HSEsol run on cubic perovskite KMnF₃ (Pm3̄m, #221) (remark: in its own antiferromagnetic order) finished: net magnetic moment = 0.0 μB per atom
RPBE run on C15 YbAl₂ finished: volume = 21 Å³ per atom
AM05 run on Ba5Ta4O15 (P-3m1) finished: volume = 14 Å³ per atom [lab value: volume = 14.23 Å³/atom (diffraction)]
vdW-DF2 run on KIn(TeO₃)₂ (Pnma, #62) finished: lattice constant a = 13.710 Å, lattice constant b = 6.004 Å, lattice constant c = 8.619 Å [lab value: a = 13.304, b = 5.834, c = 8.251 Å (298 K, diffraction, on the paper's own axes)]
rev-vdW-DF2 run on delta-TiH₂ finished: net magnetic moment = 0.0 μB per atom
G0W0 from r2SCAN, plus r2SCAN's shift by spin-orbit coupling run on Bi₇O₅F₁₁ (C2, #5), on the r2SCAN structure finished: calculated band gap = 5.5 eV [lab value: band gap = 4.05 eV (UV-vis diffuse reflectance)]
rev-vdW-DF2 run on anti-ReO3 Cu₃N finished: lattice constant a = 3.809 Å [lab value: a = 3.817 Å (anti-ReO3)]
r2SCAN0 run on bixbyite-type Tm₂S₃ finished: lattice constant a = 12.472 Å [lab value: a = 12.489 Å (diffraction)]
rev-vdW-DF2 run on β-ThSi₂ finished: formation energy = -0.6 eV per atom [lab value: formation enthalpy = -174.1 kJ/mol (hexagonal, 298 K)]
vdW-DF-cx run on YB₆ (Pm3̄m, #221) finished: lattice constant a = 4.092 Å [lab value: a = 4.08 Å (CaB6 type)]
r2SCAN, Reuss's bound at 300 K run on pyrite CoS₂ finished: bulk modulus = 110 GPa [lab value: bulk modulus = 118.3 GPa (cattierite, single crystal, isothermal, linear P-V fit to 3.6 GPa, static compression)]
revPBE+D3 run on PbCu2O2 (C2/c) finished: lattice constant a = 8.095 Å, lattice constant b = 8.068 Å, lattice constant c = 6.151 Å, cell angle β = 133.48 degrees [lab value: a = 8.223, b = 8.289, c = 6.015 Å (diffraction, on the paper's own axes)]
DFT-PBE run on TiBe12 (I4/mmm) finished: net magnetic moment = 0.0 μB per atom
LAK run on AlB2-type TaB₂ (P6/mmm, #191) finished: lattice constant a = 3.096 Å, lattice constant c = 3.350 Å [lab value: a = 3.078 Å (hexagonal)]
LAK run on tenorite (CuO) (remark: without LO-TO splitting) finished: highest zone-center phonon frequency = 626 cm⁻¹ [lab value: highest zone-centre phonon = 625 cm⁻¹ (monoclinic (tenorite), powder, 300 K, Raman spectroscopy)]
SCAN run on Ta5Ge3 (I4/mcm) finished: lattice constant a = 6.598 Å, lattice constant c = 11.880 Å [lab value: a = 6.6, c = 12.01 Å (α, tetragonal)]
PBE0 run on monoclinic ZrO2 (P21/c) finished: lattice constant a = 5.151 Å, lattice constant b = 5.198 Å, lattice constant c = 5.323 Å, cell angle β = 99.51 degrees [lab value: a = 5.147, b = 5.204, c = 5.313 Å (X-ray powder diffraction, on the paper's own axes)]
r2SCANh run on KTaO3 (Pm-3m) (remark: the highest of several) finished: LO phonon at Γ = 812 cm⁻¹
revTPSS run on YAB (YAl₃(BO₃)₄) (R32, #155) finished: elastic constant C33 = 257 GPa, elastic constant C44 = 70.1 GPa, elastic constant C66 = 92.8 GPa [lab value: C33 = 270.9 GPa (295 K, ultrasonic pulse-echo), C44 = 74.9 GPa (295 K, ultrasonic pulse-echo)]
MS2 run on Cr₂GeC MAX phase (P6₃/mmc, #194) finished: bulk modulus = 168 GPa [lab value: bulk modulus = 182 GPa (MAX phase)]
r2SCAN0 run on Cs₂Cd₃Te₄ (Ibam, #72) finished: lattice constant a = 6.802 Å, lattice constant b = 13.221 Å, lattice constant c = 15.676 Å [lab value: a = 6.667, b = 13.01, c = 15.39 Å (diffraction, on the paper's own axes)]
DFT-PBE run on LaVO4 (P21/c) finished: highest phonon at Γ with LO-TO splitting = 905 cm⁻¹
LAK run on EuO (Fm-3m) finished: net magnetic moment = 3.5 μB per atom [lab value: saturation moment per atom = 3.38 μB (NaCl type, 4.2 K, magnetization)]
BLYP run on Pd2HfGa (Fm-3m) finished: net magnetic moment = 0.0 μB per atom